Simulation summary

As measured, Zr (P6/mmm) has a Debye temperature of 306.1 K (polycrystal, from elastic constants, from ultrasonic speeds at about 7-11 GPa). We ran PW91 on ω-zirconium and found that its Debye temperature derived from elastic moduli is 306.2 K.
We ran r2SCANh on Ge₂N₈Si₂SnZr (Pm) (+1.5% biaxial strain in the (010) plane) and found that its computed smallest direct gap is 2.762 eV.
When Ge₃PdPt₃Si (Pm) (-1.5% biaxial strain in the (001) plane, other dimensions held) is calculated with PET-OMAD-S (machine-learned potential), the E(ε) − E(0) is 8.215 meV per atom and the average in-plane stress (tensile positive) is -5.756 GPa.
We ran DFT (PBEsol) on HfO₈Si₃ (P3m1) (on the lattice of GeSi3O8) and found that its computed smallest direct gap is 4.711 eV.
We ran SevenNet-l3i5+D3(BJ) (machine-learned potential) on the lead zirconium titanium oxide Pb₃ZrTi₂O₉ (Pm) and found that its enthalpy of formation is -2.40 eV/atom.
When the gallium aluminum oxide GaAlO₃ (Pmn2₁) (+1% biaxial strain in the (001) plane) is calculated with DFT (PBEsol), the unit cell dimension a is 3.091 Å, the b-axis lattice constant is 4.736 Å, the unit-cell edge length c is 9.868 Å, the ρ_calc is 3.327 g/cc, the average nearest-neighbour interatomic distance is 1.745 Å and the distance from aluminum to the closest atom in its first coordination shell is 1.682 Å.
When the copper indium scandium oxide Cu₂InScO₄ (P312) is calculated with DFT (PBEsol), the mh* (harmonic average over directions) is 3.549 m0 and the total energy with respect to the P3̄m1-ordered phase is 18.52 meV per atom.
When the iron nickel titanium oxide FeNiTi₂O₆ (R3) is calculated with SevenNet-0 (machine-learned potential), the frequency of the lowest Γ-point optical mode (negative values denote imaginary frequencies) is 143.8 1/cm.
We ran Stillinger-Weber (force field) on Hg₂S₄SeZn₃ (Imm2) (+4.5% shear strain between [100] and [010]) and found that its E(ε) − E(0) is 2.607 meV per atom and its σ_shear is 0.833 GPa.
When the iron cobalt boride FeCoB₂ (P2₁/m) is calculated with WC, the electronic DOS in a window of about ±0.2 eV centered on the Fermi energy is 0.473 states/eV per atom and the maximum site-projected spin moment is 0.836 μB.
We ran DFT (PBE) on rhombohedral KNbO3 (R3m) (-2% uniaxial strain along [0001]) and found that its average strain perpendicular to the loading direction is 0.361 %.
We ran PBE+U on GdRu₄Sn₆ intermetallic (I4̄2m) and found that its maximum site-projected spin moment is 6.920 μB.